Computed values

Q: What does PBE+D3(BJ) give for an atomically thin sheet of AlVSe₂Te₂ [#6] (1 monolayer)?
A: The average nearest-neighbour interatomic distance is 2.556 angstrom, the distance between the outermost atomic planes is 3.368 angstrom, the lattice parameter a is 3.326 angstrom and the lattice constant b is 6.558 angstrom.

Task: estimate the PBE+D3(BJ) result for In₄Te₂SeS [#6] (remark: without LO-TO splitting).
Answer: ω_max(Γ) 253 cm^-1

Task: estimate the DFT (PBEsol) result for the Ru₂ZnSi(110) surface [#123] (slab thickness = 4.1 Å).
Answer: E_surf 2.3 J/m^2

Task: estimate the PET-OMat-S (machine-learned potential) result for TiNbGe₂Si₂ [#5].
Answer: atomic volume 15 Å3/atom

Task: estimate the DFT (PBEsol) result for the Cd₂AsCl(11-20) surface [#156] (slab thickness = 8.9 Å).
Answer: E_surf 0.1 J/m^2

Task: estimate the HSE06 hybrid DFT result for Se incorporated on the Te sublattice (SeTe) (site 2 of 5) in Li₂SiMoTe₆ [#8] (on 1 of 18 sublattice sites).
Answer: calculated maximum gap around the Fermi energy 0.644 eV and calculated energy gap between occupied and unoccupied states 0.644 eV

Task: estimate the DFT (PBEsol) result for the MnCoP(010) surface [#62] (slab thickness = 5.1 Å).
Answer: average nearest-neighbour interatomic distance 2.210 angstrom, geometric slab thickness excluding atomic radii 3.524 angstrom and smallest interatomic separation 2.118 angstrom

Q: What does DFT (PBEsol) give for Hf₄Zr₂Ni₃Pt₃Ge₆ [#25]?
A: The crystal density is 10.90 g/cm3, the average nearest-neighbour interatomic distance is 2.571 angstrom, the lattice parameter a is 4.200 angstrom, the lattice constant b is 4.205 angstrom, the c-axis length is 18.06 angstrom and the average distance from Zr to its 4 nearest neighbors is 2.569 angstrom.

Task: estimate the DFT (PBEsol) result for a neutral As vacancy (site 3 of 3) in Al2PAs [P3m1] (48-atom cell, from the pure elements).
Answer: E_form 3.7 eV

Task: estimate the DFT (PBEsol) result for the B2 CoFe(110) surface [#221] (slab thickness = 10.0 Å).
Answer: electronic DOS in a window of about ±0.2 eV centered on the Fermi energy 0.759 states/eV per atom, degree of spin polarisation around EF -55.23 % and maximum site-projected spin moment 2.797 μ_B

Task: estimate the r2SCAN meta-GGA result for an atomically thin sheet of MoSeTe [#160] (1 monolayer).
Answer: calculated Eg (direct) 1.384 eV

Q: What does DFT (PBE) give for the Ru₂Pt(010) surface [#71] (slab thickness = 7.6 Å)?
A: The work function Φ is 5.0 eV.

Task: estimate the PET-MAD-S 1.6 (machine-learned potential) result for Hg2SSe [P3m1].
Answer: lowest zone-centre optic mode frequency (negative when imaginary) 24.03 cm^-1

Task: estimate the DFT (PBEsol) result for Al₅As₄Sb [#119].
Answer: elastic stiffness c33 99.58 GPa, elastic stiffness c44 46.77 GPa, Poisson's ratio (Voigt–Reuss–Hill average) 0.271, estimated Vickers hardness (empirical correlation) 5.524 GPa, polycrystalline longitudinal sound velocity 5.518 km s⁻¹ and transverse sound velocity vt of the polycrystalline aggregate 3.091 km s⁻¹

When NbNi3 (Pmmn) is measured, the formation enthalpy is -130 kJ/mol (give or take 0.049, by calorimetry).
Task: estimate the DFT-LDA result for D0a NbNi₃ (remark: doubtful: it includes the strain energy of another functional's geometry).
Answer: formation energy per atom -0.3 eV atom⁻¹

In the lab, MoN (phase not stated) shows a formation enthalpy of -17 kcal/mol, or -0.369 eV/atom.
Q: What does DFT (PBE) give for δ2-molybdenum mononitride (remark: doubtful: it includes the strain energy of another functional's geometry)?
A: The formation energy per atom is -0.3 eV atom⁻¹.

Q: What does DFT (PBE) give for the (001) surface of InBi [P4/nmm] (10.0 Å film)?
A: The average nearest-neighbour interatomic distance is 3.102 angstrom, the geometric slab thickness excluding atomic radii is 8.710 angstrom and the smallest interatomic separation is 3.079 angstrom.

Q: What does DFT (PBEsol) give for Si₄Ge₃C [#215]?
A: The electronic DOS in a window of about ±0.4 eV centered on the Fermi energy is 0.108 states/eV per atom.

Task: estimate the rev-vdW-DF2 result for P incorporated on the S sublattice (PS) (site 1 of 3) in Pt₄S₃Se₅ [#156] (on 1 of 9 sublattice sites).
Answer: substitution energy 0.1 eV

Q: What does DFT (PBE) give for neutral antisite Al on the Ga sublattice (AlGa) (site 2 of 2) in InGa₂Al₂Sb₅ [#8] (supercell size: 30 atoms)?
A: The mean outward relaxation of the nearest neighbours around the defect is 0.004 angstrom and the largest atomic shift in the host crystal is 0.009 angstrom.

Q: What does DFT (PBEsol) give for the HfNiSi₂(100) surface [#31] (slab thickness = 5.7 Å)?
A: The electronic DOS in a window of about ±0.2 eV centered on the Fermi energy is 0.598 states/eV per atom.

Q: What does RPBE give for a (101)-oriented surface of dizirconium silicide (Zr₂Si) [#140] (slab thickness = 6.2 Å) (remark: doubtful: it includes the strain energy of another functional's geometry)?
A: The E_surf is 1.8 J/m^2.

Q: What does LAK give for Hf₂SnSiO₈ [#119]?
A: The atomic volume is 12 Å3/atom.

Q: What does PET-MAD-S 1.6 (machine-learned potential) give for Ba₂GaVO₆ [#225]?
A: The atomic volume is 12 Å3/atom.

Q: What does PBE+D3(BJ) give for P incorporated on the Se sublattice (PSe) (site 4 of 5) in Bi₆TeSe₅ [#156] (on 1 of 15 sublattice sites)?
A: The lattice parameter a is 4.207 angstrom, the c-axis length is 23.02 angstrom, the avg. dopant–NN distance (3 neighbors) is 2.740 angstrom and the relative change in volume per atom is -1.249 %.

In the lab, AlAs (F-43m) shows a volume of 22.67 Å³/atom (diffraction).
Q: What does DFT (PBE) give for zinc-blende AlAs [F-43m]?
A: The atomic volume is 24 Å3/atom.

Q: What does rev-vdW-DF2 give for a (001)-oriented surface of zinc monoarsenide (ZnAs) [#61] (slab thickness = 7.6 Å) (remark: doubtful: it includes the strain energy of another functional's geometry)?
A: The E_surf is 0.6 J/m^2.

In the lab, KF (Fm-3m) shows a volume of 19.11 Å³/atom (diffraction).
Task: estimate the DFT (PBEsol) result for rock-salt potassium fluoride.
Answer: atomic volume 19 Å3/atom

Task: estimate the DFT (PBEsol) result for a neutral Ge self-interstitial (Geᵢ) in GeSi₁₅ [#8] (Si-rich environment, 48 atoms per supercell) (remark: doubtful).
Answer: E_form 0.5 eV

Q: What does HSE06 hybrid DFT give for scandium tantalate (ScTaO₄) [#119]?
A: The calculated maximum gap around the Fermi energy is 4.175 eV and the calculated energy gap between occupied and unoccupied states is 4.175 eV.

Q: What does WC give for an atomically thin sheet of 3R-molybdenum diselenide (3-layer-thick film) (remark: doubtful)?
A: The VBM depth below vacuum is 4.9 eV.

In the lab, GaAlO3 (alloy, R-3c) shows a band gap of 6.45 eV (film, XPS energy-loss onset).
Task: estimate the DFT-LDA result for neutral interstitial H (Hᵢ) in GaAlO₃ [#155] (supercell size: 40 atoms).
Answer: calculated maximum gap around the Fermi energy 3.987 eV and calculated energy gap between occupied and unoccupied states 0.000 eV